Q: What does HSE06 give for Ca₂Al₃GaTe₈ (Pm, no. 6)?
A: The calculated band-gap energy is 1.7 eV.

Task: estimate the PBEsol result for GaAlB₂P₄ (Pm, no. 6) (under biaxial strain of -0.8% in the (100) plane).
Answer: lowest zone-centre optic mode frequency (negative when imaginary) 72.13 cm^-1

Task: estimate the vdW-DF-cx result for Nb₃CuAu₂Zn₆ (Cmmm, no. 65) (uniaxially strained by -3.6% along [010]).
Answer: volume 15 Å³ per atom

Q: What does r2SCAN+D3(BJ) give for H8N2IBr (P4mm)?
A: The frequency of the highest optical mode at Γ in the computed cell is 3257 cm^-1 and the enthalpy of mixing ΔH_mix from the P4/nmm end members H₄NI and H₄NBr is 4.688 meV/atom.

Q: What does PBEsol give for LaCaSi₄ (I-4m2, no. 119) (lattice parameters set to SrCaSi₄ values)?
A: The calculated band-gap energy is 0.0 eV.

Q: What does TM give for Y₂TiInN (P4/mmm, no. 123) (lattice parameters set to Y₂HfInN values)?
A: The magnetic moment is 0.2 μB/atom.

Task: estimate the PBEsol result for WMo₃ (Immm, no. 71) (lattice parameters set to TiMo₃ values).
Answer: calculated band-gap energy 0.0 eV

Q: What does LDA give for CsNa₂SbSe₄ (I-42m, no. 121) (remark: doubtful: it includes the strain energy of another functional's geometry)?
A: The formation energy from the elements is -0.7 eV/atom.

Q: What does HSE06 give for rhombohedral silver fulminate (AgNCO)?
A: The calculated smallest direct gap is 4.252 eV.

Task: estimate the r2SCAN+SOC result for BiSbGeO₅ (Cm, no. 8) (uniaxially strained by +1.6% along [001]).
Answer: ΔE vs. the undeformed cell 1.326 meV/atom and σ_uniaxial (tensile > 0) 1.781 GPa

Q: What does PBEsol give for Ba₃O₂S (P-3m1, no. 164)?
A: The average electron effective mass is 0.47 m0.

Task: estimate the r2SCAN result for L12 Pt3Sn (Pm-3m) (+1% biaxial strain in the (001) plane).
Answer: volume 16 Å³ per atom
When unstrained Pt3Sn (Pm-3m) is measured, the volume is 16.00 Å³/atom (diffraction).

Task: estimate the vdW-DF-cx result for Zr₂S (P-3m1, no. 164).
Answer: formation energy from the elements -1.3 eV/atom

Task: estimate the r2SCAN+SOC result for NaCu₂VSe₄ (P-42m, no. 111) (lattice parameters set to AgCu₂VSe₄ values).
Answer: calculated smallest direct gap 1.306 eV

Task: estimate the r2SCAN result for Ba₃P₂Se₈ (R-3m, no. 166).
Answer: formation energy from the elements -1.2 eV/atom

Q: What does HISS give for VRh₃ (Pm-3m, no. 221)?
A: The calculated band-gap energy is 0.0 eV.